Simulation summary

With r2SCAN meta-GGA, we obtain for a (11-20)-oriented high-pressure rhombohedral KO3Cl surface (thickness t = 8.6 Å) an electron affinity of 0.80 eV. Calculations on Cl substituting for S (next to 1 Ta and 2 W) in a sheet of TaWS4 (12.5% Cl) with revPBE (remark: doubtful) yield a work function of 5.56 eV. With optB88-vdW, we obtain for a neutral Hf vacancy in HfZrN2 (P-6m2) (36-atom cell, from the pure elements) (remark: doubtful: it includes the strain energy of another functional's geometry) a defect formation energy of 3.89 eV. With PET-OMat-S+D3(BJ) (machine-learned potential), we obtain for InAlS3 (Cm) an energy of formation of -0.87 eV/atom. With DFT (PBE), we obtain for a (11-20)-oriented InN surface (thickness t = 7.1 Å) an electron affinity of 4.78 eV. As measured, InN (P63mc) has an electron affinity of 5.8 eV (approximate value). Calculations on a 2D form of Cd2I2BrCl with DFT-LDA (remark: doubtful: the cell and its end members may not have kept one structure) yield an energy of mixing from Cd2I3Cl and Cd2Br3Cl as such sheets of 0.420 meV/atom. Calculations on a 2D form of α-PbO (P4/nmm) (number of layers: 1) with r2SCAN meta-GGA yield a computed band gap of 3.12 eV. In the lab, bulk PbO (P4/nmm) shows a band gap of 1.94 eV (300 K, optical absorption). Calculations on a (11-20)-oriented rhombohedral CoCuSi4 surface (R-3m) (thickness t = 3.9 Å) with DFT (PBEsol) yield a density of states within about 0.2 eV of the Fermi level of 0.395 states/eV per atom.